## Sc7AlN8 in Pmmm, neutral Sc vacancy defect (site 4 of 4), simulation box of 32 atoms
DFT-r2SCAN results
mean outward shift of the defect site's first shell of neighbours: 0.156 Å
largest shift of a host atom: 0.203 Å

## SrCa2Mg9 in R-3m, Y substituting for Ca, 1 out of 8
TASK results
density of states within about 0.4 eV of the Fermi level: 0.484 states/eV per atom

## VCr2Mn in I4/mmm
DFT-PBEsol results
density of states within about 0.4 eV of the Fermi level: 0.773 states/eV per atom

## Ba3Au4 in R-3, neutral Au vacancy defect (site 3 of 3), simulation box of 28 atoms
DFT-r2SCAN results
density of states within about 0.4 eV of the Fermi level: 0.580 states/eV per atom

## Cd4ZnSeTe4(11-20) surface in R3m, 6.7 Å thick
DFT (LDA) results
ionization potential: 5.56 eV

## β-NaFeO2-type lithium indium sulfide, neutral antisite Li on the In sublattice, simulation box of 32 atoms
optB88-vdW results
remark: doubtful: the moment doesn't fit the electron count, so bands are partly filled on this k-mesh
net spin moment of the cell: 1.849 μB
largest spin moment on one atom: 0.275 μB

## Zn3Se2Te in P63mc, (10-10) surface, 10.6 Å film
DFT-r2SCAN results
mean distance to the nearest neighbour: 2.450 Å
distance between the film's outermost nuclei: 9.105 Å
shortest distance between two atoms: 2.323 Å

## LiNbO3-type zinc metatitanate in R3c, Zr substituting for Ti, 1 out of 8
DFT-r2SCAN results
substitution energy: -0.71 eV

## Tl2AlF5 in Cmcm, In substituting for Tl, 1 out of 8
DFT (LDA) results
remark: doubtful: it includes the strain energy of another functional's geometry
substitution energy: 0.47 eV

## NbMoAlC in P63mc, neutral Al vacancy defect, 32-site supercell, all Δμ = 0 relative to the elemental phases
DFT-r2SCAN results
remark: doubtful
defect formation energy: 2.66 eV

## RhAsS in Pca21, (010) surface, 5.8 Å film
DFT-PBEsol results
ionization potential: 4.92 eV

## Nb4O5(001) surface in P42/nmc, 9.6 Å thick
DFT-PBEsol results
density of states within about 0.2 eV of the Fermi level: 0.361 states/eV per atom

## Y2Sc2Ge2N in I4/mmm, (100) surface, 6.4 Å film
DFT-PBEsol results
density of states within about 0.2 eV of the Fermi level: 0.822 states/eV per atom

## Ni4MnFe3 in I4/mmm
DFT-PBEsol results
density: 8.828 g/cm³
mean distance to the nearest neighbour: 2.465 Å
lattice constant a: 4.929 Å
lattice constant c: 7.080 Å
mean distance from Fe to its 12 nearest neighbours: 2.478 Å
mean distance from Mn to its 12 nearest neighbours: 2.478 Å

## Mg2Zn3SSe4 in P1
DFT-PBEsol results
bulk modulus: 60 GPa

## GeSbTe3 in R-3
optB86b-vdW results
calculated smallest direct gap: 0.249 eV

## KAs in P212121, (001) surface, 5.8 Å film
r2SCAN+D3(BJ) results
surface energy: 0.33 J/m²

## In5AsSb4(010) surface in Cm, 4.6 Å thick
DFT-HSE06 results
calculated smallest direct gap: 1.952 eV

## HfZrS2Se2 in Pm, 2D sheet, layer count 1
HISS results
calculated smallest direct gap: 1.845 eV
hole mass (harmonic mean over directions): 0.234 m_e

## PdGeS3, In substituting for Pd in a sheet, 1 out of 4
DFT-PBEsol results
remark: doubtful: the cells may differ in a second way, such as a distortion that only some of them made, so their differences needn't come from the stated change
height between the outermost atoms: 8.291 Å
change in area per atom: 1.505 %

## chromium gallium carbide MAX phase, Pb substituting for Ga, 1 out of 8
DFT (LDA) results
density of states within about 0.4 eV of the Fermi level: 1.064 states/eV per atom
net spin moment of the cell: 0.020 μB
largest spin moment on one atom: 0.103 μB

## PtAgBi2(10-10) surface in P-3m1, 7.7 Å thick
r2SCAN+SOC results
work function: 4.27 eV

## kotulskite (palladium monotelluride) in P63/mmc
HSE03 results
calculated band gap: 0.00 eV
measured: band gap 0 eV (a metal, no gap)

## RaCuB2O5 in C2, neutral interstitial Cu, simulation box of 27 atoms
PBEsol+SOC results
remark: doubtful
net spin moment of the cell: 1.984 μB